Calculated properties

1. orthorhombic Ag11CuSn4 (Fmm2), +3% biaxial strain in (010), no Poisson relaxation: DFT-PBEsol density of states within about 0.4 eV of the Fermi level 0.265 states/eV per atom
2. La2Mn3Ir3Ge4 (P2/m), -1.5% biaxial strain in the (001) plane: DFT-PBEsol density of states within about 0.4 eV of the Fermi level 0.630 states/eV per atom, spin polarisation near the Fermi level -46.94 %, largest spin moment on one atom 2.403 μB, mean in-plane stress, positive in tension -4.453 GPa
3. monoclinic Mg5ZnS6 (C2/m): HSE06@PBE calculated smallest direct gap 3.301 eV
4. cubic PbFe2SnO6 (Fm-3m): PET-OMat-S (machine-learned potential) shear modulus (Hill average) 65.52 GPa, Young's modulus (Hill average) 169.8 GPa, elastic constant C11 199.6 GPa, elastic constant C12 107.8 GPa, elastic constant C44 83.17 GPa, Poisson's ratio (Hill average) 0.295
5. monoclinic Ge2Sb2Se5 (Cm): PET-OMat-S (machine-learned potential) formation energy -0.22 eV per atom
6. tetragonal CdZn2O3 (I-4m2), +1.5% biaxial strain in (001), no Poisson relaxation: mBJ calculated smallest direct gap 1.855 eV
7. monoclinic ordered In0.6Ga0.4Sb (Cm), uniaxial strain ∥ [100]: +1.2%: DFT-r2SCAN longest distance from Ga to its first shell of neighbours 2.706 Å
8. alpha-PbF2 (Pnma): PBE0@PBE calculated smallest direct gap 6.552 eV; vs measured: PbF2 (Fm-3m): band gap 5.84 eV (298 K, reflectance)
9. cubic CoPd3 (Pm-3m), constrained to the Pd3Ir lattice: PW91 spin polarisation near the Fermi level -68.33 %, largest spin moment on one atom 2.143 μB; vs measured: unstrained CoPd3 (alloy, Fm-3m): ordered moment 2 μB (for Co, neutron diffuse scattering)
10. hexagonal Cu2InGaO4 (P-6m2), uniaxial strain ∥ [0001]: -0.75%: DFT-PBE (remark: without LO-TO splitting) highest zone-center phonon 703 cm⁻¹
11. monoclinic ordered Ge0.4Si0.6 (C2/m): HSE06@PBE calculated smallest direct gap 1.363 eV
12. monoclinic GeSi2 (Cm): GFN1-xTB (tight binding) volume 22.7 Å³ per atom
13. hexagonal NiGa2SnO6 (P-6m2): DFT-r2SCAN density of states within about 0.2 eV of the Fermi level 0.110 states/eV per atom
14. orthorhombic Li6CoMnN4 (I222), (001) biaxial strain, ε = -0.75%: r²SCAN+rVV10 (remark: doubtful) density of states within about 0.4 eV of the Fermi level 0.394 states/eV per atom
15. gray tin (tin), uniaxial strain ∥ [001]: +0.8%: PBE+D3(BJ) (remark: without LO-TO splitting) highest zone-center phonon 180 cm⁻¹; vs measured: Sn (diamond cubic (alpha-Sn), Fd-3m): highest zone-centre phonon 198 cm⁻¹ (film, 300 K, Raman spectroscopy)
16. rhombohedral Mn3SnN (R-3m), +1.5% biaxial strain in (0001), no Poisson relaxation: DFT-PBE density of states within about 0.4 eV of the Fermi level 0.647 states/eV per atom, largest spin moment on one atom 2.773 μB, energy relative to the unstrained cell 4.540 meV/atom, mean in-plane stress, positive in tension 4.001 GPa; vs measured: unstrained Mn3SnN (T1 tetragonal (c/a > 1)): ordered moment 3.5 μB (for Mn, Mn(III) site, approximate, preliminary data, neutron diffraction)
17. tetragonal LaAlSc2O6 (P4/mmm): SevenNet-0 (machine-learned potential) volume 13.5 Å³ per atom
18. orthorhombic BaSrZr2O6 (Pmm2): DFT-PBEsol electron effective mass 0.57 electron masses
19. trigonal NiTeSe (P3m1): DFT-PBE calculated band gap 0.00 eV
20. trigonal ordered Sc0.5Ga0.5N (P3m1): DFT-PBEsol (remark: doubtful) hole mass (harmonic mean over directions) 0.715 m_e
21. Sc4AlN5 (Immm), +3% biaxial strain in the (001) plane: WC volume 11.2 Å³ per atom
22. tetragonal RuPd2NiGe2 (P-4m2): PET-MAD-S 1.6 (machine-learned potential) volume 14.4 Å³ per atom
23. tantalum(IV) sulfide (TaS2), nanosheet: BLYP density of states within about 0.2 eV of the Fermi level 0.623 states/eV per atom
24. monoclinic ordered Cd0.5Zn0.5Se (Cm): DFT-PBEsol formation energy -0.58 eV per atom